DFT results

Ti3NbN4 in #221 by SevenNet-l3i5 (machine-learned potential) (remark: without LO-TO splitting) -> top optical phonon 541 cm-1
NaCl-type SnSe, [001] axis strained uniaxially by +0.75% by DFT (LDA) -> volume 26 Å³/atom; vs experiment: unstrained SnSe (Fm-3m): volume 27.27 Å³/atom (diffraction)
GeSi2O6 in #5, +1.6% biaxial strain parallel to (100) by DFT-PBE (remark: doubtful) -> hole mass (harmonic mean over directions) 3.727 m_e
Sr3CdFe2O6 in #12, +1.6% biaxial strain parallel to (100) by PW91 -> density of states within about 0.4 eV of the Fermi level 0.277 states/eV per atom, spin polarisation near the Fermi level -54.29 %, largest spin moment on one atom 3.162 μB, energy relative to the unstrained cell 4.817 meV/atom, mean in-plane stress, positive in tension 3.252 GPa
TiSi3O8 in #156, +4.5% (10-10) biaxial strain, out-of-plane dimension fixed by DFT (LDA) (remark: doubtful) -> mean electron mass 5.09 m_e
HfTi3C3N in #160, -1% biaxial strain parallel to (0001) by DFT-PBEsol -> density of states within about 0.2 eV of the Fermi level 0.181 states/eV per atom, energy relative to the unstrained cell 4.014 meV/atom, mean in-plane stress, positive in tension -6.155 GPa
Eu5Bi2P2 in #64 by PBE+U -> volume 32 Å³/atom
ZrS2, two-dimensional crystal, same cell size and shape as PtS2 by DFT-PBEsol -> electron affinity 5.5 eV
PtPdNi2 in #139 by DFT-PBE -> Drude plasma energy (along c) 5.693 eV, resistivity times mean free path, ρλ (mean over directions) 5.975 10⁻¹⁶ Ω m², resistivity times mean free path, ρλ (in the basal plane) 5.645 10⁻¹⁶ Ω m², resistivity times mean free path, ρλ (along c) 6.763 10⁻¹⁶ Ω m²
BaLaAl2Ge2 in Pmm2 by DFT-PBEsol -> density of states within about 0.2 eV of the Fermi level 0.382 states/eV per atom
AlB2P2Sb in #156 by DFT-PBEsol -> energy of formation 0.0 eV/atom
KCaBi in P4/nmm by DFT-PBEsol -> mean electron mass 0.16 m_e
Ga2AlP3 in #156, +1% biaxial strain parallel to (0001) by DFT-PBE -> volume 21 Å³/atom
TiMoSi2 in #26, +2.25% biaxial strain parallel to (100) by RPBE -> density of states within about 0.2 eV of the Fermi level 0.819 states/eV per atom
MgSnO3 in R-3, R-3 order with 62% unlike pairs by MACE-MPA-0 (machine-learned potential) -> volume 12 Å³/atom
NbSSe, two-dimensional crystal, ε_biax = +1% in plane by DFT-r2SCAN (remark: without LO-TO splitting) -> top optical phonon 362 cm-1
FeSb2 in Pnnm by DFT-r2SCAN -> density of states within about 0.2 eV of the Fermi level 0.404 states/eV per atom, spin polarisation near the Fermi level -57.99 %, largest spin moment on one atom 1.461 μB
cubic NbN by DFT-PBEsol -> energy of formation -1.2 eV/atom; vs experiment: NbN (phase not stated): formation enthalpy -59 kcal/mol (298 K)
TiO2 in #152 by DFT-r2SCAN -> energy of formation -3.2 eV/atom; vs experiment: TiO2 (phase not stated): formation enthalpy -944 kJ/mol, or -3.261 eV/atom (298 K)
WAsI in #6, -1.5% biaxial strain parallel to (001) by r2SCAN+rVV10 -> density of states within about 0.4 eV of the Fermi level 0.459 states/eV per atom
NaMnH3 in #221, +1.5% (111) biaxial strain, out-of-plane dimension fixed by SevenNet-0 (machine-learned potential) (remark: not the ground state) -> energy relative to the unstrained cell 1.571 meV/atom, mean in-plane stress, positive in tension 1.770 GPa
Rb4SeS4 in #215 by revTPSS -> hole mass (harmonic mean over directions) 6.223 m_e
InSb, +3% biaxial strain parallel to (001) by DFT-PBEsol (remark: doubtful: differences from other cells or methods may come from unequal k-meshes, smearings or other settings; without LO-TO splitting) -> top optical phonon 168 cm-1; vs experiment: unstrained InSb (zinc blende, F-43m): highest zone-centre phonon 180 cm⁻¹ (Raman spectroscopy)
ScGaTa2O8 in #44 by DFT-PBE -> calculated smallest direct gap 2.385 eV
FeCo2Ni4Au in Pmm2, +2% biaxial strain in the (100) plane by DFT-PBEsol -> longest distance from Ni to its first shell of neighbours 2.690 Å, strain normal to the (100) plane -2.405 %
VHf2NbO8 in #35 by DFT-r2SCAN -> volume 12 Å³/atom
InTaO4 in #115 by DFT-PBE -> calculated band gap 2.8 eV
PtNi5 in #65, ferromagnetic by DFT-PBEsol -> volume 11 Å³/atom
defect chalcopyrite CdAl2Se4 by PBEsol+D3(BJ) -> calculated smallest direct gap 2.005 eV; vs experiment: optical gap 2.95 eV (assuming a direct transition, at room temperature, by optical transmittance and reflectance, on a single crystal)
Cu3Al in Pmmn, +1% biaxial strain in the (010) plane, other dimensions held by DFT (LDA) -> density of states within about 0.2 eV of the Fermi level 0.337 states/eV per atom
Mg2ScGa3O8 in #8, +1.5% biaxial strain parallel to (001) by DFT-PBE -> energy relative to the unstrained cell 3.044 meV/atom, mean in-plane stress, positive in tension 2.934 GPa
Ga2AlAs3 in Imm2, -1.6% biaxial strain in the (001) plane by CHGNet 0.3.0 (machine-learned potential) -> lowest optical phonon at the zone centre (negative if imaginary) -54.29 cm⁻¹